Simulation summary

CeC3O6H3 (space group R3m), neutral H vacancy, 26-atom cell by GGA-PBEsol -> avg. 1NN radial relaxation around the defect (+ outward, − inward) 0.016 Å, largest atomic shift in the host crystal 0.128 Å
(1 1 1)-oriented AuAg$_{3}$In$_{8}$ surface (space group #221), 7.6 Å thick layer by HSE (remark: doubtful: it includes the strain energy of another functional's geometry) -> γ$_{surf}$ 0.54 J/m²
Ca3Cu7Mg2 (space group R-3m) by MACE-MPA-0 (machine-learned potential) -> C$_{44}$ 17.12 GPa, maximum phonon frequency at Γ (simulation cell) 252.7 1/cm, ν (Hill average) 0.325, speed of sound (longitudinal, polycrystalline) 4.267 km/s, shear sound speed (polycrystalline) 2.174 km/s, Debye temperature Θ$_{D}$ from the average sound velocity 276.1 K
(0 1 0)-oriented Cu$_{3}$SbTe$_{4}$ surface (space group #31), 14.6 Å thick layer by r²SCAN -> work function φ 5.10 eV
Pd7Ag (space group Fm-3m) by WC -> DOS within ~0.4 eV of E$_{F}$ 1.407 states/eV per atom
rock-salt neptunium antimonide by r²SCAN -> volume per atom 31.2 Å³ per atom; vs measured: volume = 30.58 Å³/atom (diffraction)
Cu$_{3}$Nb$_{2}$O$_{8}$ (space group #2) by HISS (remark: not the ground state; doubtful) -> calculated widest band gap in the vicinity of the Fermi level 3.834 eV; vs measured: Cu3Nb2O8 (P-1): band gap = 2.5 eV (film, 145 nm, 295 K, UV-vis absorption edge)
Ba$_{3}$Pd$_{3}$Cu, (001) film, film thickness ~15 Å, plane indexed on the ordered lattice, Zn replacing the outermost Pd atoms by GGA-PBEsol -> work function φ 2.66 eV
ScTi$_{2}$Fe$_{3}$ (space group #123), tantalum-on-titanium substitution, on 1 of 8 sublattice sites by r2SCAN+rVV10 -> ΔE$_{sub}$ -0.15 eV
CoPt$_{3}$ (space group #166) by MEAM (force field) -> volume per atom 14.4 Å³ per atom; vs measured: CoPt3 (Pm-3m): volume = 14.06 Å³/atom (diffraction)
Ga$_{2}$Al$_{3}$N$_{4}$P (space group #119) by SevenNet-l3i5 (machine-learned potential) (remark: doubtful: it relaxed to a cell whose proportions differ from the given one's by over 8%) -> C$_{44}$ 65.58 GPa, ν (Hill average) 0.317, hardness (Vickers, empirical estimate) 9.055 GPa
Ca$_{2}$TiPd$_{3}$Sb$_{4}$ (space group #115) by GGA-PBEsol -> DOS within ~0.4 eV of E$_{F}$ 0.487 states/eV per atom, spin polarisation in the vicinity of the Fermi level 6.68 %, maximum site-projected spin moment 0.210 μ_B
WMoS$_{4}$ (space group #8), sheet, 1-layer by r2SCAN+D3(BJ) -> IP 6.02 eV
(1 0 0)-oriented CaZrP surface (space group #129), 6.2 Å thick layer by r2SCAN+SOC (remark: doubtful: it includes the strain energy of another functional's geometry) -> γ$_{surf}$ 1.29 J/m²
(10$\bar{1}$0)-oriented Ca$_{3}$Mg$_{3}$In$_{2}$Ga surface (space group #189), 13.7 Å thick layer by HSE12 (remark: doubtful: it includes the strain energy of another functional's geometry) -> γ$_{surf}$ 0.87 J/m²
ZrTiN$_{2}$ (space group #99), sulfur-on-nitrogen substitution (site 3 of 6), on 1 of 24 sublattice sites by HSE -> DOS within ~0.4 eV of E$_{F}$ 0.329 states/eV per atom